DFT results

In the lab, NiSi (Pnma) shows a = 5.18, b = 3.34, c = 5.62 Å (diffraction, on the paper's own axes) and a density of 5.86 g/cm³ (B31 (MnP type)). When MnP-type NiSi in Pnma is calculated with PBE, the length of lattice vector a is 5.144 Å, the unit cell dimension b is 3.390 Å, the c-axis lattice parameter is 5.603 Å, the calculated density is 5.899 g/cm3, the avg. NN distance r_NN is 2.287 Å and the minimum distance from Ni to any other atom is 2.287 Å.
We ran LDA on BaSrCuO3 in Imm2 (-0.75% biaxial strain in the (001) plane) and found that its mean density of states in a window of roughly ±0.2 eV centred on E_F is 0.119 states/eV per atom.
When γ-CuTi in #129 (at 8 GPa) is calculated with PBE, the mean density of states in a window of roughly ±0.2 eV centred on E_F is 0.587 states/eV per atom and the Fermi-surface average of v_F is 3.866 10⁵ m/s.
We ran PBE on lithium hexafluoromanganate(IV) (Li2MnF6) in #163 (+3% uniaxial strain along [0001]) and found that its average Poisson strain is -0.451 %.
We ran LDA on Mg3O4Zn in #123 (-3% uniaxial strain along [001]) and found that its length of lattice vector a is 2.983 Å, its c-axis lattice parameter is 8.100 Å, its calculated density is 4.662 g/cm3, its avg. NN distance r_NN is 2.018 Å, its minimum first-shell distance around Mg is 2.008 Å and its distance from magnesium to the furthest atom in its first coordination sphere is 2.109 Å.
We ran rev-vdW-DF2 on C5Ge3Si4Sn4 in #156 (-1.2% biaxial strain in the (0001) plane) and found that its out-of-plane strain ε_⊥ for the (0001) orientation is 0.425 %.
We ran PBEsol on Al3InN6Sc2 in #38 and found that its directionally averaged hole effective mass (harmonic mean) is 0.664 m₀.
We ran PBEsol on Ba2HfO6Zr in #123 and found that its m_e* is 0.47 m₀.
When N3Ru2Ta in #164 (at 9 GPa) is calculated with PET-MAD-S 1.6 (machine-learned potential), the V/N is 9.6 Å³ per atom.
When Ga3InS4 in #156 is calculated with PBEsol (remark: doubtful: it includes the strain energy of another functional's geometry), the ΔH_f is -0.61 eV per atom.
We ran r²SCAN on CaCd2 in P6/mmm and found that its V/N is 25.9 Å³ per atom.
When an ultrathin sheet of gallium monosulfide (GaS) (+2.4% biaxial strain in its plane) is calculated with PET-OMat-S (machine-learned potential), the strain energy is 9.469 meV per atom and the average in-plane stress σ_2D (+ tensile, − compressive) is 2.081 N/m.